Computed values

Task: estimate the PET-MAD-S 1.6 (machine-learned potential) result for In4AlSb5 (space group R3m, no. 160).
Answer: volume 33.8 Å³ per atom

Task: estimate the DFT (PBE) result for PdAuBi4Sb4 (space group C222).
Answer: volume 28.8 Å³ per atom

Task: estimate the DFT (PBEsol) result for L12 TaRh3.
Answer: volume 14.2 Å³ per atom
In the lab, it shows a volume of 14.38 Å³/atom (diffraction).

Task: estimate the PET-OMat-S (machine-learned potential) result for K4CuAlF8 (space group C2/m, no. 12) ((001)-plane biaxial strain: -1%).
Answer: volume 16.2 Å³ per atom